* HfMnAu4 [C2/m]: HSE06 (remark: without LO-TO splitting) highest Γ-point phonon frequency 186 cm⁻¹
* ordered ZrS<sub>0.5</sub>Se<sub>0.5</sub>Te [P3m1]: rVV10 (remark: without LO-TO splitting) highest Γ-point phonon frequency 273 cm⁻¹
* ZrMo2O8 [C2/c], -2.25% uniaxial strain along [001]: PBEsol (remark: without LO-TO splitting) highest Γ-point phonon frequency 1001 cm⁻¹
* alpha-TiAu, sheared by +2.25% between the [110] and [001] axes: HSE06 (remark: without LO-TO splitting) highest Γ-point phonon frequency 305 cm⁻¹
* Rb2CuAuC4 [Pmmm], at 0.5 GPa: MACE-MPA-0 (machine-learned potential) (remark: without LO-TO splitting) highest Γ-point phonon frequency 2005 cm⁻¹
* Pt<sub>4</sub>Sb [I4/m]: HSE06 (remark: without LO-TO splitting) highest Γ-point phonon frequency 173 cm⁻¹
* iridium oxide (IrO<sub>2</sub>) [P4<sub>2</sub>/mnm]: PET-OMAD-S (machine-learned potential) (remark: without LO-TO splitting) highest Γ-point phonon frequency 772 cm⁻¹ [experiment: highest zone-centre phonon 752 cm⁻¹ (rutile, A1g, highest of Raman-active modes only, Raman scattering)]
* AlBN<sub>2</sub> [Cm], biaxial ε<sub>∥</sub> = -0.75%, (001) plane: rev-vdW-DF2 (remark: without LO-TO splitting) highest Γ-point phonon frequency 1123 cm⁻¹
* beryllium oxide (BeO) [F-43m]: HISS (remark: without LO-TO splitting) highest Γ-point phonon frequency 743 cm⁻¹ [experiment: BeO (bromellite, P63mc): highest zone-centre phonon 1097 cm⁻¹ (Raman)]
* Sr2LaTaSe6 [R-3], on the lattice of Ba2LaTaSe6: r2SCAN (remark: without LO-TO splitting) highest Γ-point phonon frequency 233 cm⁻¹
* Ag<sub>2</sub>GaTlO<sub>4</sub> [P-3m1]: PET-MAD-S 1.6 (machine-learned potential) (remark: without LO-TO splitting) highest Γ-point phonon frequency 634 cm⁻¹
* Cd<sub>3</sub>Te<sub>2</sub>Cl<sub>2</sub> [I2<sub>1</sub>3]: r2SCAN (remark: without LO-TO splitting) highest Γ-point phonon frequency 193 cm⁻¹
* indium vanadate (InVO<sub>4</sub>) [F-43m]: r2SCAN (remark: without LO-TO splitting) highest Γ-point phonon frequency 1002 cm⁻¹ [experiment: InVO4 (Cmcm): highest zone-centre phonon 918 cm⁻¹ (Raman)]
* TiHf<sub>2</sub>B<sub>6</sub> [P6/mmm]: r2SCAN (remark: without LO-TO splitting) highest Γ-point phonon frequency 877 cm⁻¹
* IrSnTe [P2<sub>1</sub>/c], biaxial ε<sub>∥</sub> = -1.5%, (001) plane: PET-OMat-S (machine-learned potential) (remark: without LO-TO splitting) highest Γ-point phonon frequency 231 cm⁻¹
* CSe [Pnma], at 1 GPa: vdW-DF2 (remark: without LO-TO splitting) highest Γ-point phonon frequency 985 cm⁻¹